Computed values

compound; space group; system; functional; calculated minimum direct energy gap [eV]; experiment
ZnSe; -; (110) slab, about 10 Å thick, with O for the outermost Se; HSE06@PBE; 1.371; -
CdZn4STe4; Imm2; -; HSE06@PBE; 1.697; -
wolframite-type ScTaO₄; P2/c; (0 0 1) slab, 10.1 Å film; HSE03; 4.553; -
Al₂GaNP₂; P3m1; (112̄0) slab, 3.6 Å film; HSE03; 2.435; -
Pb₃SeTe₂; I4/mmm; -; LAK; 0.836; -
TiPtSi; F4̄3m; (1 1 0) slab, 10.4 Å film; revTPSS; 0.176; -
ordered Hf₀.₅Zr₀.₅S₂; C2/m; atomically thin sheet, 2 layers; PBE0@PBE; 2.697; -
Bi₂Te₂S; R3̄m; atomically thin sheet, 3 layers; HSE06@PBE; 0.696; bulk Bi2Te2S (R-3m): band gap 0.22 eV (polycrystal, from the Seebeck coefficient against temperature)
CdP₂SnS₆; R3̄; -; DFT (LDA); 1.357; -
ordered Ge₀.₈Si₀.₂; C2/m; (1 0 0) slab, 17.2 Å film, hydrogen-capped; HSE06@PBE; 1.487; Ge0.8Si0.2 (hexagonal (lonsdaleite, 2H) random alloy, P63/mmc): band gap 0.57 eV (nanostructure, 4 K, photoluminescence)
Ga3Te2Se; Cm; sheet, 1 layer; PBE+D3(BJ); 1.561; Ga3Te2Se (alloy, C2/m): band gap 1.78 eV (nanostructure, room-temperature photoluminescence)
β-Si3N4; P63/m; -; LAK; 5.630; Si3N4 (cubic spinel, Fd-3m): band gap 4.8 eV (powder, soft X-ray absorption and emission spectroscopy)
ordered Ge₀.₅Si₀.₅O₂; P4̄2₁m; (1 0 0) slab, 6.5 Å film; HSE06@PBE; 4.704; -
TiSnS4; -; (110) film, about 8 Å thick (on the ordered crystal's own axes), with Se for the outermost S; DFT-HSE06; 1.329; -
NaGeI₃; P2₁/m; -; optB86b-vdW; 1.881; -
PtO₂; P6₃mc; atomically thin sheet, 5 layers; PBE0@PBE; 4.185; -